DFT results

TaSi (P63/mmc) (at 1.5 GPa) was studied in MACE-MPA-0 (machine-learned potential), where its cell volume per atom equals 20.6 Å³/atom.
Pt2Pd2GeSi3 (Pm) was studied in GGA-PBE, where its cell volume per atom equals 15.7 Å³/atom.
Within PBE+D3(BJ), ReSSe (No. 160) is found to have a cell volume per atom of 17.9 Å³/atom.
Within CHGNet 0.3.0 (machine-learned potential), N2NbV (No. 156) (at 6 GPa) (remark: doubtful: it relaxed to a cell whose proportions differ from the given one's by over 8%) is found to have a cell volume per atom of 11.7 Å³/atom.
Ag2PbSiO4 (P-3m1) (at 4 GPa) was studied in r²SCAN, where its cell volume per atom equals 14.2 Å³/atom.
Within r²SCAN, InGa5P6 (P3m1) is found to have a cell volume per atom of 21.1 Å³/atom.
ZnSnSb2 (I-42d) (at 1 GPa) was studied in r²SCAN, where its cell volume per atom equals 30.9 Å³/atom.
Cd7Si (No. 123) (+1% uniaxial strain along [001]) was studied in GGA-PBEsol, where its cell volume per atom equals 20.6 Å³/atom.
AuCs (No. 221) was studied in r²SCAN, where its cell volume per atom equals 39.2 Å³/atom. Experiment gives it a volume of 38.60 Å³/atom (293 K, diffraction).
CsF2Tl (No. 123) was studied in DFT-LDA, where its cell volume per atom equals 22.1 Å³/atom.
Within GGA-PBE, CoOPdSe (No. 160) is found to have a cell volume per atom of 14.6 Å³/atom.
Within rigid-ion Morse (force field), Ba2TiSi2O8 (P4bm) is found to have a cell volume per atom of 14.7 Å³/atom. Experimentally, it has a volume of 14.54 Å³/atom (diffraction).
Within optB88-vdW, Cl6MnPb (No. 51) is found to have a cell volume per atom of 27.0 Å³/atom.
Within PET-OMat-S (machine-learned potential), C3GeSi3Sn (No. 6) (-2.4% biaxial strain in the (010) plane) is found to have a cell volume per atom of 13.8 Å³/atom.
AuLi3 (No. 221) was studied in GGA-PBEsol (remark: doubtful), where its cell volume per atom equals 15.1 Å³/atom. In the lab, AuLi3 (Fm-3m) shows a volume of 15.64 Å³/atom (diffraction).
Al5CuNi2 (No. 6) was studied in GGA-PBEsol, where its cell volume per atom equals 13.3 Å³/atom.
Within DFT-LDA, C2TaW (No. 12) (-2.25% biaxial strain in the (001) plane) is found to have a cell volume per atom of 10.2 Å³/atom.
HfO8Si2Sn (No. 143) (at 4 GPa) was studied in GGA-PBEsol, where its cell volume per atom equals 18.0 Å³/atom.
As5B4In (No. 160) was studied in rev-vdW-DF2, where its cell volume per atom equals 16.5 Å³/atom.
ordered Sc0.5Ga0.5N (No. 123) was studied in GGA-PBEsol, where its cell volume per atom equals 10.4 Å³/atom.
Br3Cl3Cs2Pb2 (No. 115) was studied in PET-OMat-S (machine-learned potential), where its cell volume per atom equals 40.6 Å³/atom.
GaN2Y (No. 115) (+0.75% uniaxial strain along [001]) was studied in PET-OMAD-S (machine-learned potential), where its cell volume per atom equals 14.5 Å³/atom.
Within DFT-LDA, AlAsInSb (No. 156) (+1.5% biaxial strain in the (10-10) plane) is found to have a cell volume per atom of 28.5 Å³/atom.
Within Stillinger-Weber (force field), wurtzite SeZn (-1.2% biaxial strain in the (10-10) plane) is found to have a cell volume per atom of 22.5 Å³/atom. In experiments on unstrained SeZn (P63mc), the volume is 22.39 Å³/atom (diffraction).